{"formula": "ZnSn2", "sg": "Fm-3m", "xc": "r²SCAN", "lattice parameter a [Å]": 6.686}
{"formula": "Cu1 Hf6 Zn5", "sg": "C2/m", "xc": "r²SCAN", "near-Fermi-level density of states (DOS, window half-width ≈ 0.4 eV) [states/eV per atom]": 0.639}
{"formula": "KLiZnTe2", "sg": "C2/m", "xc": "LDA", "directionally averaged hole effective mass (harmonic mean) [m₀]": 0.365}
{"formula": "Ce1 In5 Rh1", "sg": "P4/mmm", "xc": "GGA-PBEsol", "lattice parameter a [Å]": 4.630, "cell length c [Å]": 7.432, "measured": "a = 4.653, c = 7.538 Å (tetragonal HoCoGa5 type, single crystal, powder x-ray diffraction)"}
{"formula": "Li4TeSeO8", "sg": "P2221", "xc": "GGA-PBEsol", "crystallographic density D_x [g cm⁻³]": 4.159, "average nearest-neighbor distance ⟨d_NN⟩ [Å]": 1.866, "lattice parameter a [Å]": 5.954, "cell parameter along the b axis [Å]": 5.983, "cell length c [Å]": 8.122, "mean bond length at the Te site for 6-fold coordination [Å]": 1.958}
{"formula": "Cu1 In1 S3 Sr1", "sg": "P21/m", "case": "(001) slab, 8.1 Å thick film", "xc": "TASK", "ionisation energy [eV]": 4.68}
{"formula": "F6 Mg1 Pd1", "sg": "R-3", "xc": "LDA", "remark": "doubtful: it includes the strain energy of another functional's geometry", "heat of formation [eV per atom]": -2.39}
{"formula": "Al1 Pd5 Zn4", "sg": "P4/mmm", "case": "(110) slab, 8.8 Å thick film", "xc": "HSE12s", "vacuum work function [eV]": 4.63}
{"formula": "Y4RuIr2", "sg": "R-3m", "xc": "GGA-PBEsol", "compression modulus [GPa]": 108}
{"formula": "Co2 Ni1 Si5 Ti1", "sg": "P3m1", "case": "manganese-on-titanium substitution (MnTi), site fraction 1/4", "xc": "GGA-PBEsol", "substitutional energy [eV]": 1.03}
{"formula": "Ag1 Au1 Pd6", "sg": "P4/mmm", "case": "neutral palladium-on-silver antisite defect (PdAg), calculated in a cell of 32 atoms", "xc": "HSE", "near-Fermi-level density of states (DOS, window half-width ≈ 0.4 eV) [states/eV per atom]": 0.892}
{"formula": "Pd2AgAuZn", "sg": "Cmcm", "xc": "r²SCAN", "polycrystalline transverse sound velocity [km s⁻¹]": 1.920, "θ_D^el [K]": 258.1}
{"formula": "S2 Sn1 Te2 W1", "sg": "Cm", "case": "isolated sheet, number of layers: 3", "xc": "r²SCAN", "near-Fermi-level density of states (DOS, window half-width ≈ 0.2 eV) [states/eV per atom]": 0.357}
{"formula": "Cs2RuCl2Br4", "sg": "I4/mmm", "case": "neutral Ru vacancy, 36-atom cell", "xc": "mTASK", "near-Fermi-level density of states (DOS, window half-width ≈ 0.4 eV) [states/eV per atom]": 0.310, "spin polarization near E_F [%]": -64.50, "total spin moment per cell [μ_B]": 6, "largest local magnetic moment (spin contribution) [μ_B]": 1.651}
{"formula": "Co1 Ir1 Si2 Sr2", "sg": "P-4m2", "case": "neutral missing silicon atom (VSi), calculated in a cell of 24 atoms", "xc": "GGA-PBEsol", "near-Fermi-level density of states (DOS, window half-width ≈ 0.4 eV) [states/eV per atom]": 0.674}
{"formula": "Hf1 Pt3 S2 Se6", "sg": "Cm", "xc": "rVV10", "remark": "doubtful: it relaxed to a cell whose proportions differ from the given one's by over 8%", "near-Fermi-level density of states (DOS, window half-width ≈ 0.4 eV) [states/eV per atom]": 0.190}